DFT results

Task: estimate the PBE0 result for wurtzite BN.
Answer: calculated smallest direct gap 10.70 eV
When BN (hexagonal (layered), P63/mmc) is measured, the smallest direct gap is 6.42 eV (film, 300 K, photocurrent excitation spectroscopy).

Task: estimate the DFT-PBEsol result for AgLi<sub>3</sub> [Pm-3m, #221].
Answer: density of states within about 0.4 eV of the Fermi level 0.389 states/eV per atom, shear modulus (Hill average) 12.46 GPa, Young's modulus (Hill average) 32.51 GPa, highest zone-centre vibration of the computed cell 397.3 cm⁻¹, Poisson's ratio (Hill average) 0.304 and longitudinal speed of sound in a polycrystal 3.664 km/s

Q: What does DFT (LDA) give for AlHSiSr [P3m1, #156]?
A: The mean electron mass is 0.24 m_e.

Task: estimate the DFT-PBEsol result for AlRu<sub>2</sub>Ta<sub>3</sub> [P4/mmm, #123].
Answer: resistivity times mean free path, ρλ (in the basal plane) 9.633 10⁻¹⁶ Ω m², resistivity times mean free path, ρλ (along c) 35.06 10⁻¹⁶ Ω m², Poisson's ratio (Hill average) 0.314, longitudinal speed of sound in a polycrystal 4.869 km/s, transverse speed of sound in a polycrystal 2.533 km/s and elastic Debye temperature 335.0 K

Task: estimate the PET-MAD-S 1.6 (machine-learned potential) result for TiMo3 [Cmmm].
Answer: lowest optical phonon at the zone centre (negative if imaginary) 109.4 cm⁻¹

Q: What does RPBE give for TaNbN [P4/nmm]?
A: The volume is 13.5 Å³/atom.

Task: estimate the CHGNet 0.3.0 (machine-learned potential) result for AlB2-type B<sub>2</sub>Mg [P6/mmm, #191] (uniaxially strained by -0.8% along [0001]).
Answer: volume 9.6 Å³/atom
Measurements on unstrained B2Mg (P6/mmm) find a volume of 9.68 Å³/atom (diffraction).

Q: What does DFT-PBEsol give for zinc blende AsGa (under 3 GPa pressure)?
A: The shear modulus (Hill average) is 44.41 GPa, the Young's modulus (Hill average) is 113.1 GPa, the elastic constant C11 is 123.2 GPa, the elastic constant C12 is 62.95 GPa and the elastic constant C44 is 57.61 GPa.
In the lab, AsGa (F-43m) at ambient pressure shows a Young's modulus of 116 GPa. In the lab, AsGa (zincblende, F-43m) at ambient pressure shows a shear modulus of 48.8 GPa (isotropic polycrystal average), a C11 of 119.04 GPa (single crystal, 298 K, adiabatic), a C12 of 53.8 GPa (300 K, recommended value) and a C44 of 59.44 GPa (single crystal, 298 K, adiabatic).

Q: What does DFT-HSE06 give for cubic CeO<sub>2</sub> ((001) biaxial strain, ε<sub>∥</sub> = +2.25%, ε<sub>⊥</sub> = 0)?
A: The calculated smallest direct gap is 3.406 eV.
As measured, unstrained CeO2 (cubic fluorite, Fm-3m) has a smallest direct gap of 3.27 eV (powder, UV-vis absorption).

Task: estimate the DFT-r2SCAN result for B2 AgSc.
Answer: phonon-limited resistivity at 300 K 19.3 μΩ cm

Q: What does HSE03 give for TiPdGe [F-43m] (at 5 GPa)?
A: The calculated smallest direct gap is 1.941 eV.

Q: What does DFT-HSE06 give for HgSe<sub>2</sub>Zn [P-4m2, #115]?
A: The calculated band gap is 0.97 eV.

Task: estimate the DFT-PBE result for CsF<sub>4</sub>K<sub>3</sub> [Pm-3m, #221].
Answer: bulk modulus 26 GPa

Task: estimate the DFT-r2SCAN result for CdHgSe<sub>2</sub> [P3m1, #156].
Answer: lattice constant a 4.363 Å, lattice constant c 7.116 Å, density 6.667 g/cm³ and mean distance to the nearest neighbour 2.667 Å

Q: What does DFT-PBEsol give for Se<sub>3</sub>TeZn<sub>4</sub> [P-43m, #215]?
A: The density is 5.468 g/cm³, the mean distance to the nearest neighbour is 2.476 Å, the lattice constant a is 5.750 Å, the mean distance from Se to its 4 nearest neighbours is 2.462 Å and the mean distance from Te to its 4 nearest neighbours is 2.578 Å.

Q: What does DFT-r2SCAN give for CaGeN<sub>2</sub> [R-3m, #166]?
A: The density is 3.296 g/cm³, the mean distance to the nearest neighbour is 1.884 Å, the lattice constant a is 3.760 Å, the lattice constant c is 17.37 Å and the mean distance from the Ge site to its 2 nearest neighbours is 1.683 Å.